Crystal; Symmetry; experiment; Theory; V/N [Å³ per atom]
ordered Hf0.5Zr0.5OSe; P4mm, no. 99; -; r²SCAN; 18
α-CdP2; -; volume 23.07 Å³/atom (diffraction); r²SCAN; 23